Calculated properties

* CsBaH3 in Pm-3m: PBEsol energy of formation -0.3 eV/atom
* ordered Sn0.5Ge0.125Si0.375 in P3m1, trigonal, pressure: 3 GPa: r2SCAN lattice constant a 4.135 Å, lattice constant c 14.10 Å, density 5.026 g/cm³, mean distance to the nearest neighbour 2.523 Å, shortest distance from Sn to its first shell of neighbours 2.557 Å, longest distance from Sn to its first shell of neighbours 2.699 Å
* V4ZnC2As in P-6m2, hexagonal: PET-OMat-S (machine-learned potential) volume 12 Å³/atom
* In5AlN4P2 in P3m1: HSE06 density of states within about 0.4 eV of the Fermi level 0.058 states/eV per atom
* ordered Ba0.75Sr0.25O in Amm2, orthorhombic: rSCAN mean electron mass 0.45 m_e
* Zr4AsSe5 in C2/m, -1.2% biaxial strain in the (001) plane: r2SCAN volume 23 Å³/atom
* Al4ZrGeS10 in Amm2, -0.5% biaxial strain in the (100) plane: r2SCAN (remark: doubtful) mean electron mass 0.92 m_e
* gallium in Pa-3, cubic: r2SCAN+D3(BJ) (remark: doubtful) density of states within about 0.2 eV of the Fermi level 0.334 states/eV per atom
* V2Ni2Au in P4/mbm, tetragonal: OFR2 density of states within about 0.2 eV of the Fermi level 0.884 states/eV per atom
* CuZn2P2O8 in P-1, triclinic: GAM largest spin moment on one atom 0.573 μB
* ordered Al0.2Sc0.8N in R-3m, rhombohedral: PET-OMat-S (machine-learned potential) (remark: without LO-TO splitting) top optical phonon 668 cm-1
* HfZr2Ti2O10 in R3m, rhombohedral: HSE06 calculated band gap 3.3 eV
* W3AgO8 in C2/m: PBEsol reflectance at 589 nm 20.45 %, refractive index at 589 nm 1.354, extinction coefficient at 589 nm 1.125, refractive index at 193 nm 1.440, extinction coefficient at 193 nm 0.871
* RuFeIr6 in P4/mmm, tetragonal: PBEsol density of states within about 0.4 eV of the Fermi level 1.022 states/eV per atom, largest spin moment on one atom 2.159 μB
* Sn3Sb in I-42d: r2SCAN+rVV10 (remark: doubtful: it includes the strain energy of another functional's geometry) energy of formation 0.1 eV/atom
* NbCuAl in Imma, orthorhombic: r2SCAN+rVV10 volume 14 Å³/atom
* TiTaIrNi5 in Pmm2, -1.5% biaxial strain in the (010) plane, other dimensions held: HSE06 energy relative to the unstrained cell 9.769 meV/atom, mean in-plane stress, positive in tension -8.979 GPa
* Pd6AlSb in Cmmm, orthorhombic: r2SCAN volume 15 Å³/atom
* C14F8S2 in P2_1/c, monoclinic: rVV10 energy of formation -0.6 eV/atom
* Sc2C3N6 in R-3c, rhombohedral, pressure: 5 GPa: mBEEF calculated band gap 3.8 eV
* rorisite (CaFCl) in P4/nmm, tetragonal, ε_biax = +2.4% in the (001) plane: evGW@r2SCAN calculated band gap 10.1 eV
* In4SSe5 in C2/m: r2SCAN volume 26 Å³/atom
* FePdS2 in P-6m2, hexagonal, lattice parameters set to VPdS2 values: r2SCAN mean distance to the nearest neighbour 2.307 Å, mean distance from the Fe site to its 6 nearest neighbours 2.317 Å
* Gd2MoO6 in I-42m, tetragonal, pressure: 4 GPa: HSE06 calculated band gap 4.7 eV; vs expt.: Gd2MoO6 (C2/c) at ambient pressure: band gap = 3.28 eV (powder, absorption edge from reflection spectrum)
* C9Fe3O9Te2 in P-1: HSE06 (remark: doubtful) hole mass (harmonic mean over directions) 3.091 m_e
* defect chalcopyrite cadmium aluminum selenide, ε_biax = +1.6% in the (001) plane: r2SCAN mean electron mass 0.21 m_e
* ZrMoVN3 in Imm2: PBEsol density 7.494 g/cm³, mean distance to the nearest neighbour 1.964 Å, lattice constant a 2.881 Å, lattice constant b 3.712 Å, lattice constant c 11.61 Å, mean distance from the V site to its 4 nearest neighbours 1.918 Å
* AcMnTeO6 in P-31m, trigonal: PBEsol (remark: not the ground state) volume 14 Å³/atom
* ZrSn3Se8, sheet: PBEsol lattice constant a 3.766 Å, lattice constant b 13.24 Å, mean distance to the nearest neighbour 2.693 Å, height between the outermost atoms 3.240 Å
* Nb5CoSi2 in P-4m2, tetragonal: PBEsol energy of formation -0.4 eV/atom
* TiNbAs in P4/nmm, tetragonal: AM05 density of states within about 0.2 eV of the Fermi level 0.704 states/eV per atom
* Li2AgAsSeS3 in Cm, monoclinic: r2SCAN energy of formation -0.7 eV/atom